DFT results

G0W0 from HSE06 gives cotunnite-type strontium hydride (space group Pnma, no. 62) (start: HSE06) a minimum direct energy gap Eg from HSE06-based G₀W₀ of 6.33 eV and a minimum direct gap minus fundamental gap (G0W0 on HSE06) of 0.77 eV.
DFT-HSE06 predicts that Bi2 K1 Li1 Mg2 (space group P-3m1, no. 164) has a computed minimum direct band gap of 1.18 eV.
DFT-r2SCAN predicts that VRuPt (space group Imm2) has a ΔHf of -0.27 eV/atom.
DFT-r2SCAN predicts that Ca2CuZn2P3 (space group P63/mmc) has a magnetic moment of 0.00 Bohr magnetons per atom.
r2SCAN+U+V (U and V by linear response) predicts that Mn2 N3 P1 (space group Cmc21, no. 36) (element: Mn) has a highest r2SCAN+U+V on-site magnetic moment of 4.03 Bohr magnetons.
r2SCAN+U+rVV10 predicts that As1 Cl5 Mn4 (space group C2/m, no. 12) has a highest magnetic moment on any atom of 4.39 Bohr magnetons, a net magnetization of 0.00 T and an energy by which FM order is favored over the best competing order of -43 meV per magnetic atom.
DFT-r2SCAN gives cesium tetrabromocuprate (space group Pnma, no. 62) a ρ of 4.05 g cm⁻³, an energy above the convex hull of competing phases of -10 meV atom⁻¹ and a cohesive energy per atom of 2.89 eV/atom.
DFT-r2SCAN gives KMn3CuP3 (space group P4/nmm) a magnetic moment of 0.00 Bohr magnetons per atom.
DFT-PBE gives ErIrGe (space group Pnma) (remark: 4f levels left out) a computed VBM–CBM gap of 0.00 eV.
PBE0 gives rubidium tetrafluoroberyllate (space group Pnma, no. 62) a computed minimum direct band gap of 9.68 eV, a ρ of 3.59 g cm⁻³ and an energy above the convex hull of competing phases of -32 meV atom⁻¹.
DFT-HSE06 predicts that cubic strontium zirconate has a volume of 14.2 Å³/atom. In experiments on SrZrO3 (Pnma), the volume is 13.79 Å³/atom (diffraction).
DFT-r2SCAN gives Co1 Mn1 P2 (space group Pmc21, no. 26) a magnetic moment of 0.00 Bohr magnetons per atom.